Simulation summary

formula & symmetry & system & functional & remark & result & measured \\
\hline
orthorhombic ZnSiO3 (zinc metasilicate) & Ibam & -0.75% uniaxial deformation along [100] & r2SCAN & - & hole mass (harmonic mean over directions) 1.715 m_e; energy relative to the unstrained cell 0.109 meV/atom; uniaxial stress, positive in tension -0.319 GPa & - \\
MnCoSb4 & P2/m & - & PET-OMat-S (machine-learned potential) & - & lowest optical phonon at the zone centre (negative if imaginary) 76.68 cm⁻¹ & - \\
monoclinic Ta2W3 & C2/m & - & MACE-MPA-0 (machine-learned potential) & - & lowest optical phonon at the zone centre (negative if imaginary) 119.2 cm⁻¹ & - \\
orthorhombic ordered Sn0.75Si0.25O2 & Cmmm & P = 5 GPa & AM05 & - & hole mass (harmonic mean over directions) 1.504 m_e & - \\
tetragonal BaLiTeF & P4/nmm & - & PBEsol & - & formation energy -2.35 eV/atom & - \\
trigonal MgZn5O6 & P3m1 & +1% biaxial strain parallel to (0001) & rigid-ion Morse (force field) & - & volume 11.8 Å³/atom & - \\
hexagonal ZrN (zirconium nitride) & P63/mmc & (0001)-plane biaxial strain: -1.5%, cell clamped out of plane & r2SCAN & - & density of states within about 0.2 eV of the Fermi level 0.267 states/eV per atom & - \\
BN & P-6m2 & - & GW (G₀W₀@PBE) & - & calculated smallest direct gap 6.110 eV & BN (hexagonal (layered), P63/mmc): smallest direct gap 6.42 eV (film, 300 K, photocurrent excitation spectroscopy) \\
orthorhombic SnO (tin monoxide) & Pmn21 & - & PBE+D3(BJ) & - & lowest optical phonon at the zone centre (negative if imaginary) 95.75 cm⁻¹; mean electronic relative permittivity 7.473 & - \\
rhombohedral Y2O3 (yttria) & R-3c & -1.5% biaxial strain parallel to (0001) & PBEsol & - & calculated smallest direct gap 4.766 eV & unstrained Y2O3 (Ia-3): band gap 5.6 eV (approximate) \\
tetragonal SnO2 (tin dioxide) & P42/nmc & - & PBEsol & - & mean electron effective mass 0.15 m_e & SnO2 (P42/mnm): electron mass 0.3 m_e (density-of-states) \\
W2NbS3Se3 & - & 2D slab & PBE & doubtful & work function 5.60 eV & - \\
Ni2Si & Fm-3m & - & PBE & - & density of states within about 0.2 eV of the Fermi level 0.709 states/eV per atom; mean Fermi velocity 4.295 10⁵ m/s & - \\
Al3NPAs & P3m1 & - & PET-OMat-S+D3(BJ) (machine-learned potential) & - & volume 17.4 Å³/atom & - \\
berlinite aluminium phosphate & - & P = 5 GPa & PBE & - & mean electron effective mass 0.49 m_e & - \\
211 MAX phase vanadium aluminum carbide & - & +1.2% uniaxial deformation along [11-20] & r2SCAN & - & volume 11.9 Å³/atom & - \\